First-principles data

GGA-PBEsol predicts that KAlTe2 (I4/mcm) has a calculated band gap Eg of 1.63 eV.
rev-vdW-DF2 gives La4Pt2Zn3Ag3 (Fmm2) a calculated band gap Eg of 0.00 eV.
HLE17 predicts that HOF (P212121) (at 1 GPa) has a calculated band gap Eg of 4.65 eV.
r²SCAN gives AlN (No. 216) (uniaxial strain ∥ [111]: -1.5%) a calculated band gap Eg of 3.84 eV. As measured, unstrained AlN (zincblende, F-43m) has a band gap of 5.34 eV.
LDA predicts that SrZnAs (No. 12) (in the SrZnP lattice) has a calculated band gap Eg of 0.36 eV.
M06-2X predicts that Al6PAs5 (P-4m2) (at 2 GPa) has a calculated band gap Eg of 4.00 eV.
HSEsol gives Pt₅GaP (No. 123) a calculated band gap Eg of 0.00 eV.
HSE06 predicts that CdZn₂SeTe₂ (No. 3) has a calculated band gap Eg of 1.00 eV.
HSE06+D3(BJ) predicts that Ta₂Se (No. 129) ((001) biaxial strain, ε = +3%) has a calculated band gap Eg of 0.00 eV. In the lab, unstrained Ta2Se (P4/nmm) shows a band gap of 0 eV (a metal, no gap).
GGA-PBEsol gives Mg3Te2S (Cc) (-1.5% biaxial strain in the (001) plane) a calculated band gap Eg of 2.31 eV.
HSE06 predicts that ZnCd₂O₃ (No. 9) has a calculated band gap Eg of 1.28 eV.
HSE06 predicts that InO (No. 139) ((001) biaxial strain, ε = +2%) has a calculated band gap Eg of 1.30 eV.